Calculated properties

hexagonal TaTiGeC (space group P6_3mc), no spin by r2SCAN → bulk modulus 192 GPa
TlScS2 (space group P63/mmc) by HSE06 → calculated minimum direct band gap 2.68 eV
RbLi2I3 (space group P-4m2) by r2SCAN+rVV10 → G-modulus 7 GPa, Young's modulus E 19 GPa
TlNbF3 (space group Pm-3m) by r2SCAN → E_form -2.17 eV/atom
orthorhombic Pt3Pd2NiFe2 (space group Pmm2) by r2SCAN → crystallographic density D_x 14.35 g/cc, formation energy with respect to competing phases 6 meV per atom, E_coh 5.16 eV/atom, density of states at the Fermi level 0.58 per eV per atom
tetragonal CoFeMnAs (space group I4_1/amd) by r2SCAN → maximum on-site magnetic moment 3.81 μ_B, spontaneous magnetization 0.00 T, absolute value of the spin polarization at E_F 0.0 %, ferromagnetic stabilization energy relative to the lowest competing magnetic order -32 meV per magnetic atom
monoclinic RuCrSb4 (space group P2/m) by r2SCAN+rVV10 → magnetization M 0.00 μB/atom
PdRhO4 (space group P2/m), double counting: following, kelvin: 600 by PBEsol+DMFT at 600 K, paramagnetic → E_g (DMFT, paramagnetic) 0.0 eV, DMFT quasiparticle mass enhancement m*/m_b 1.7, DMFT Sommerfeld coefficient C_el/T per formula unit 15.2 mJ/(mol K²), maximum single-axis long-lived local moment of the paramagnetic phase from DMFT 0.5 μ_B, maximum root-mean-square z component of the instantaneous local moment in DMFT 1.39 μ_B
orthorhombic VKCsF7 (space group Pmmn), metal: Li, role: cathode by r2SCAN → mean discharge potential against lithium with a lower cut-off of 1.5 V 3.25 V, capacity for lithium uptake on discharge to 1.5 V 226 mAh/g, ΔV/V_0 after Li uptake to a lower cutoff of 1.5 V 0.0 %
monoclinic VCuF7 (space group C2/m) by r2SCAN+U → atomic volume 13.5 Å³ per atom
monoclinic ScEuNa2O4 (space group Cm), U: 5, valence: 3 by r2SCAN+U, with Eu³⁺ and U = 5 eV → top of the occupied 4f states (r2SCAN+U) -3.3 eV, bottom of the unoccupied 4f states (r2SCAN+U) 2.6 eV
rhombohedral Fe2LiAsO6 (space group R3) by r2SCAN+U → magnetization M 0.00 μB/atom
orthorhombic TaCuS3 (space group Pnma) by r2SCAN+rVV10 → atomic volume 19.4 Å³ per atom [lab value: volume = 19.80 Å³/atom (diffraction)]
rhombohedral K2PbS2O8 (space group R-3m) by HSE06 → calculated bandgap 6.00 eV
CmPt (space group Cmcm) by r2SCAN → E_form -1.23 eV/atom
tetragonal WTaHfNaO8 (space group I-4) by r2SCAN → crystallographic density D_x 8.39 g/cc, formation energy with respect to competing phases 80 meV per atom, E_coh 6.70 eV/atom